WSTe (R3m), (0001) plane strained biaxially by +0.5%
functional: PBE+D3(BJ)
lattice parameter along the a axis: 3.343 Å
unit-cell parameter c: 19.26 Å
density: 9.181 g/cm3
avg. NN distance r_NN: 2.526 Å
shortest S–neighbor distance in the first coordination shell: 2.430 Å
distance from S to its farthest first-shell neighbor: 2.430 Å

Cs2FCl (R-3m)
functional: HSE06@PBE
computed band gap: 6.27 eV

ordered Si0.5Ge0.5 (Imm2), (001) plane strained biaxially by +2%
functional: Tersoff (force field)
volume: 21.9 A^3/atom

MgO (F-43m)
functional: MACE-MPA-0 (machine-learned potential)
volume: 12.2 A^3/atom
experiment: MgO (Fm-3m): volume = 9.35 Å³/atom (300 K, diffraction)

hexagonal Gd2O3 (P-3m1)
functional: SevenNet-0+D3(BJ) (machine-learned potential)
volume: 14.1 A^3/atom
experiment: Gd2O3 (Ia-3): volume = 15.70 Å³/atom (diffraction)

Hf2VPtSi4 (Pm), uniaxial strain ε = +1% along [100]
functional: SCAN
near-Fermi-level density of states (DOS, window half-width ≈ 0.2 eV): 0.485 states/eV per atom

SnSiO4 (P2), +2% biaxial strain in the (001) plane
functional: PBE
volume: 16.3 A^3/atom

ordered InSe0.5S0.5 (P-3m1), (0001) plane strained biaxially by +0.5%
functional: PBE+D3(BJ)
electron effective mass: 0.10 mₑ